1. TaW2 [Fmmm], (010) surface, 11.5 Å film: GGA-PBE work function 4.8 eV
2. Cs3CuS [P63/mmc]: GGA-PBE (remark: doubtful: it includes the strain energy of another functional's geometry) formation energy -0.3 eV per atom
3. CsCl-type KCl (1 1 0), 10.9 Å slab: GGA-PBEsol calculated band gap 4.2 eV; vs experiment: bulk KCl (phase not stated): band gap = 8.5 eV (approximate, exciton absorption not clearly separated, optical absorption)
4. hexagonal ZnTe (10-10) [P63mc, no. 186], 14.8 Å slab: SevenNet-0 (machine-learned potential) surface energy 0.2 J/m²; vs experiment: ZnTe (F-43m): surface energy = 0.56 J/m² ((110) face, fracture energy, fracture experiments)
5. monoclinic Na2CeYSe4 [C2/m, no. 12]: PW91 magnetic moment 0.1 μB per atom
6. β-Sn, Al_Sn, x_Al = 12.5%: r2SCAN+rVV10 density of states within about 0.4 eV of the Fermi level 0.456 states/eV per atom
7. cubic Si (1 1 0) [Ia-3, no. 206], H-capped slab of thickness 4.7 Å: GGA-PBEsol surface energy relative to the bulk and H2 molecules 0.134 J/m²
8. cubic ordered Ta0.5Nb0.5 [Pm-3m, no. 221]: optB88-vdW density of states within about 0.4 eV of the Fermi level 1.371 states/eV per atom, shear modulus (Hill average) 42.04 GPa, Young's modulus (Hill average) 117.1 GPa, energy of mixing from Nb and Ta in the Im-3m structure 2.061 meV/atom, Poisson's ratio (Hill average) 0.393, longitudinal speed of sound in a polycrystal 4.356 km/s
9. wurtzite InSb (11-20), 11.4 Å slab: LDA electron affinity 4.1 eV; vs experiment: InSb (zincblende, F-43m): electron affinity = 4.59 eV (298 K)
10. rhombohedral CdCl2 [R-3m, no. 166], nanosheet, thickness 1 layer: r2SCAN+D4 formation energy -1.4 eV per atom
11. InAl5N6 [Cm], neutral Al vacancy (site 4 of 5), 36-atom cell, from the pure elements: LDA (remark: doubtful: it includes the strain energy of another functional's geometry) formation energy 9.6 eV
12. chalcopyrite CuTlSe2 (1 1 0), 8.3 Å slab: r²SCAN calculated smallest direct gap 0.270 eV
13. zinc-blende AlP (1 1 0) [F-43m, no. 216], 11.6 Å slab: HSE calculated band gap 1.9 eV; vs experiment: bulk AlP (sphalerite, F-43m): band gap = 2.5 eV (298 K)
14. Na2ClBr [R-3m]: LDA volume 22 Å³ per atom
15. triclinic ordered In0.25Ga0.75P0.75Sb0.125As0.125 [P1, no. 1]: LDA (remark: doubtful: it includes the strain energy of another functional's geometry) energy of mixing from InGa3P3As and InGa3P3Sb in the P1 structure 2.343 meV/atom
16. rutile-type SiO2 (1 0 0), 6.3 Å slab: HSEsol calculated band gap 6.4 eV; vs experiment: bulk SiO2 (P42/mnm): optical gap = 8.75 eV (single crystal, 290 K, optical absorption threshold)
17. Cd2SnO4, film with its surfaces parallel to the (010) planes, ~10 Å thick, outermost Cd replaced by Ge: HSE electron affinity 4.2 eV
18. orthorhombic ordered PtGe0.5Si0.5 (1 0 0) [Pmn21, no. 31], 7.3 Å slab: GGA-PBE work function 4.8 eV
19. tetragonal Ga2AlAs2Sb (1 0 0) [I-4m2, no. 119], 4.2 Å slab: GGA-PBEsol calculated smallest direct gap 1.009 eV
20. trigonal NbMoCN [P3m1, no. 156], B_C, 1/9 substitution: GGA-PBEsol lattice constant a 2.910 Å, lattice constant c 5.752 Å, mean distance from the doped site to its 6 nearest neighbours 2.241 Å, change in volume per atom 0.602 %
21. monoclinic MnFe6 (1 0 0) [C2/m, no. 12], 13.3 Å slab: GGA-PBE mean distance to the nearest neighbour 2.439 Å, distance between the film's outermost nuclei 12.49 Å, shortest distance between two atoms 2.385 Å
22. IrO2 [Pa-3], Al substituting for Ir, 25% Al: r²SCAN lattice constant a 4.820 Å, mean distance from the doped site to its 6 nearest neighbours 1.931 Å
23. tetragonal WMoCuAl5 [P4/mmm, no. 123], Ti_Mo, 1/4 substitution: SevenNet-0 (machine-learned potential) substitution energy 0.0 eV
24. 3R-MoS2 [R3m], sheet, 3 layers: LDA (remark: doubtful) ionization energy 5.4 eV; vs experiment: MoS2 (2H monolayer, P63/mmc): ionisation energy = 6.02 eV (monolayer, UPS)
25. B20 NiSi, neutral V_Si, 32-atom supercell, Ni-rich conditions: WC (remark: doubtful: it includes the strain energy of another functional's geometry) formation energy -1.2 eV
26. In3PAsSb [Cm], (010) surface, 4.4 Å film: SCAN electron affinity 3.6 eV
27. rhombohedral ScInO3 [R-3, no. 148]: GGA-PBEsol electron effective mass 0.43 electron masses
28. orthorhombic TiPtNiAl3 [Amm2, no. 38]: GGA-PBE density of states within about 0.2 eV of the Fermi level 0.511 states/eV per atom
29. tetragonal TiN [I4/mmm, no. 139], (001) biaxial strain, ε∥ = +3.6%: GGA-PBE lattice constant a 3.113 Å, lattice constant c 4.184 Å
30. rock-salt SrS [Fm-3m], P substituting for S, 1 in 27: r²SCAN net spin moment of the cell 1 μB
31. tetragonal NbAs (1 1 0) [I41md, no. 109], 6.1 Å slab: LDA (remark: doubtful: it includes the strain energy of another functional's geometry) surface energy 2.3 J/m²
32. ordered W0.5Mo0.5Se1.5S0.5, nanosheet: GGA-PBE lattice constant a 3.287 Å, lattice constant b 5.686 Å, mean distance to the nearest neighbour 2.477 Å, height between the outermost atoms 3.401 Å, mean distance from S to its 3 nearest neighbours 2.417 Å